{"formula": "rhombohedral Dy2H4S", "sg": "R-3m, No. 166", "xc": "r²SCAN+rVV10", "V/N [Å^3/atom]": 12}
{"formula": "monoclinic IrRhNdLaO6", "sg": "P2_1, No. 4", "xc": "r²SCAN", "formation energy per atom [eV per atom]": -2.3}
{"formula": "RuOs3B4", "sg": "P-6m2", "xc": "time-dependent r²SCAN", "energy loss at the strongest EEL peak by time-dependent density functional theory [eV]": 29.3}
{"formula": "alpha-AgGaO2", "sg": "R-3m", "case": "temperature: 300, carriers: electrons, doping: 19", "xc": "r²SCAN's bands with HSE06's correction to the gap (with spin-orbit coupling)", "calculated energy gap including spin-orbit interaction [eV]": 2.02, "experiment": "optical gap 2.4 eV (powder, optical onset)"}